Calculated properties

At the PBE level, Be3 S1 Se2 Te1 Zn1 (Cm, #8) shows a volume per atom of 19 Å3/atom. At the PET-OMAD-S (machine-learned potential) level, bismuth oxyselenide (I4/mmm, #139) shows a volume per atom of 18 Å3/atom. Measurements on it find a volume of 18.49 Å³/atom (diffraction). According to PET-MAD-S 1.6 (machine-learned potential), NbPS (C2/m) has a volume per atom of 16 Å3/atom. Measurements on NbPS (Immm) find a volume of 16.08 Å³/atom (diffraction). According to PET-MAD-S 1.6 (machine-learned potential), hcp elemental rhodium has a volume per atom of 14 Å3/atom. In experiments on Rh (Fm-3m), the volume is 13.75 Å³/atom (diffraction). According to AM05, Au3PS3 (R3c) has a volume per atom of 21 Å3/atom. At the PBEsol level, aluminium nitride (Fm-3m, #225) shows a volume per atom of 8 Å3/atom. When AlN (P63mc) is measured, the volume is 10.43 Å³/atom (diffraction). According to PBEsol, Au2 P3 (C2/m, #12) has a volume per atom of 19 Å3/atom. Experiment gives it a volume of 18.77 Å³/atom (diffraction). According to PBE, NaCl-type rubidium hydride has a volume per atom of 27 Å3/atom. Experimentally, it has a volume of 27.35 Å³/atom (298 K, diffraction).